Calculations on tetragonal TiSiO4 (titanium orthosilicate) (#119) with GW (G0W0@PBE) yield a computed smallest valence-to-conduction band gap at the same k-point of 4.417 eV. With r2SCAN, we obtain for trigonal HfSiC2 (#156) (-0.8% [1-100] uniaxial strain) an electron effective mass of 0.33 m_e. Calculations on Ti2NbRu3 (P4/mmm) with PBEsol (remark: without LO-TO splitting) yield a maximum zone-center phonon frequency (no LO-TO splitting) of 325 cm-1. With GFN1-xTB (tight binding), we obtain for cubic boron arsenide (#216) a cell volume per atom of 13.1 Å³ per atom. As measured, BAs (F-43m) has a volume of 13.63 Å³/atom (diffraction).